Formula  Space group  System  Functional  Remark  Result  expt.
Ra₂LaSbO₆  R3̄, #148  -  SOGGA  -  heat of formation -2.65 eV per atom  -
Pt₅Ga  P2/m, #10  -  PET-OMat-S (machine-learned potential)  -  highest Γ-point phonon frequency of the simulation cell 195.4 cm^-1  -
beta-Ga2Se3  Cc  +1.5% biaxial strain in the (010) plane  PET-OMat-S (machine-learned potential)  -  average volume per atom 26.8 Å³ per atom  unstrained Ga2Se3 (Cc): volume 24.56 Å³/atom (diffraction)
Rh₆CuNiAl₄  I4/mmm, #139  -2.25% biaxial (100) strain at constant perpendicular cell length  r²SCAN  -  lowest zone-centre optic mode frequency (negative when imaginary) 90.10 cm^-1  -
TiPtGe  P6₃/mmc, #194  -  r²SCAN+D3(BJ)+SOC  -  average volume per atom 15.1 Å³ per atom  -
LiLaTiO4  P4/nmm  -  optB88-vdW  -  calculated minimum direct band gap 2.548 eV  -
LaPdSi  P6̄m2, #187  uniaxial strain ∥ [11̄00]: +2.4%  vdW-DF-cx  doubtful: it relaxed to a cell whose proportions differ from the given one's by over 8%  calculated VBM–CBM gap 0.00 eV  -
Ba2Sr2Pd  P4/mmm  -  AM05  -  electronic DOS in a window of about ±0.2 eV centered on the Fermi energy 0.613 states/eV per atom  -
MnAl₂  P6/mmm, #191  -  HSE06  not the ground state  magnetic moment 1.27 μB/atom  -
In2PdNi  P4/mmm  +6.75% shear strain between [001] and [100]  r²SCAN  -  lowest zone-centre optic mode frequency (negative when imaginary) 46.25 cm^-1  -
Ba₃SSe₂  P3̄m1, #164  -  PBEsol  -  density 4.909 g/cm³; average nearest-neighbour interatomic distance 3.226 angstrom; unit cell dimension a 4.577 angstrom; c-axis length 11.22 angstrom; average Ba-site bond length (6 nearest neighbors) 3.238 angstrom  -
CdBe₇S₅Se₃  P3m1, #156  (0001) plane strained biaxially by +0.5%  r²SCAN  -  out-of-plane strain ε_⊥ for the (0001) orientation -0.196 %  -
Tl6Si5  R-3c  -  PET-MAD-S 1.6 (machine-learned potential)  -  heat of formation 0.54 eV per atom  -
VMoSi₂Ge₂  Cm, #8  -  HSE12  -  calculated VBM–CBM gap 0.00 eV  -
Ca2MgPAs  Cmc21  +2.4% biaxial strain in the (010) plane  r²SCAN  -  elastic strain energy 8.723 meV/atom; average in-plane stress (tensile positive) 2.304 GPa  -
SnPtTe₄  Imma, #74  -  r²SCAN  -  density 7.153 g/cm³; average nearest-neighbour interatomic distance 2.747 angstrom; unit cell dimension a 8.063 angstrom; b-axis length 8.304 angstrom; c-axis length 11.43 angstrom; average Te-site bond length (3 nearest neighbors) 2.825 angstrom  -
TiO₂-II  -  -  DD-r²SCANH  -  calculated VBM–CBM gap 4.36 eV  TiO2 (Pbcn): band gap 3.18 eV (powder, nanostructure, valence-loss EELS and UV-VIS diffuse reflectance)
ordered LiTe₀.₅S₁.₅  Cc, #9  -  PET-OMAD-S (machine-learned potential)  -  compression modulus 33 GPa  -
Cs3RbAs4H4  P1  at 2 GPa  PBEsol  -  lowest zone-centre optic mode frequency (negative when imaginary) 42.99 cm^-1  -
Li₂MgSnS₄  P2/m, #10  lattice parameters set to Li₂MgSnSe₄ values  HISS  -  calculated VBM–CBM gap 2.12 eV  -
GeSb  Fm-3m  on the lattice of AuSb  PBEsol  -  electron-phonon coupling constant λ 0.772; average distance an electron travels between collisions at 300 K 9.029 nm  -
CaFeF₆  R3̄, #148  -  PBEsol+SOC  -  maximum atom-resolved spin moment 1.728 μB; max. abs. orbital moment on a single atom 0.201 μB  -
CaHfPt2Al  I-4m2  -  rev-vdW-DF2  doubtful: it includes the strain energy of another functional's geometry  heat of formation -0.97 eV per atom  -
Sr₂LaFe₂RuO₉  P3̄m1, #164  -  SOGGA  -  electronic DOS in a window of about ±0.4 eV centered on the Fermi energy 0.350 states/eV per atom; spin polarization around the Fermi energy -26.12 %; maximum atom-resolved spin moment 2.848 μB  -